* HfSn3S5Se3 [Pm], sheet, 1 layer: HISS calculated minimum direct band gap 1.955 eV, directionally averaged hole effective mass (harmonic mean) 0.308 mₑ
* calcium oxide CaO [P63/mmc], (10-11)-oriented surface, film thickness 8.3 Å: DFT-HSE06 calculated minimum direct band gap 3.606 eV; vs expt.: bulk CaO (Fm-3m): smallest direct gap = 7.08 eV (assigned to Γ though others put the least direct gap at X, at an unstated temperature)
* Tl2Se3 [C2/c]: DFT-HSE06 calculated minimum direct band gap 1.384 eV
* InAl2As3 [Cmc21], (100) surface, 12.3 Å film: SCAN+rVV10 calculated minimum direct band gap 1.948 eV
* LaCN2F, (110) film, thickness t ≈ 13 Å (ordered-cell indices), Cl substitution at the outermost F sites: DFT-r2SCAN calculated minimum direct band gap 3.547 eV
* CsTeSe3 [P21/c], (001)-oriented surface, film thickness 19.6 Å: HISS calculated minimum direct band gap 1.779 eV
* magnesium zinc sulfide MgZn2S3 [Imm2], (010)-oriented surface, film thickness 5.8 Å: DFT-HSE06 calculated minimum direct band gap 3.896 eV
* In5P4Sb [Imm2]: sX-LDA calculated minimum direct band gap 0.175 eV
* strontium silver telluride SrAg2Te2 [I4/mmm], (100)-oriented surface, film thickness 4.2 Å: DFT-HSE06 calculated minimum direct band gap 1.030 eV
* RbCaCO3F [P-6m2], (11-20)-oriented surface, film thickness 5.1 Å: DFT-PBEsol calculated minimum direct band gap 4.039 eV
* rubidium zinc indium arsenide RbZnInAs2 [C2/m], (100)-oriented surface, film thickness 13.5 Å: DFT-r2SCAN calculated minimum direct band gap 0.643 eV
* rubidium sodium magnesium oxide RbNaMgO2, (001) film, thickness: approx. 9 Å, indexing: ordered cell: DFT-HSE06 calculated minimum direct band gap 2.869 eV
* lithium palladium bromide Li2PdBr6 [P-31m], sheet, 3 layers thick: TASK calculated minimum direct band gap 1.656 eV
* MgCd3S2Se2 [R3m], (11-20)-oriented surface, film thickness 10.5 Å: HSE03 calculated minimum direct band gap 2.319 eV
* TlNO2 [P3121], (10-10)-oriented surface, film thickness 6.4 Å: HSE12s calculated minimum direct band gap 3.500 eV
* CsHSe [P21/m], (110)-oriented surface, film thickness 10.8 Å: DFT-HSE06 calculated minimum direct band gap 3.605 eV
* SiSe2 [P-4m2], sheet, 1 monolayer: rVV10 calculated minimum direct band gap 1.272 eV
* pyrite-type GeN2, (001)-oriented surface, film thickness 4.7 Å: DFT-HSE06 calculated minimum direct band gap 3.062 eV
* At2Br [C2]: r2SCAN+rVV10 calculated minimum direct band gap 1.099 eV
* magnesium zinc sulfide Mg2Zn3S5 [Imm2], (100)-oriented surface, film thickness 7.7 Å: HISS calculated minimum direct band gap 4.433 eV
* GaAlPAs [P3m1]: DFT-r2SCAN calculated minimum direct band gap 1.558 eV
* TaMo3ReS10 [Cm], sheet, 2 layers: HSE06+D3(BJ) calculated minimum direct band gap 1.163 eV
* MgTl2SiTe4 [I-42m], (100)-oriented surface, film thickness 8.3 Å: TM calculated minimum direct band gap 1.128 eV
* MgF2 [Pbcn]: DFT-HSE06 calculated minimum direct band gap 9.567 eV; vs expt.: MgF2 (P42/mnm): band gap = 12.0 eV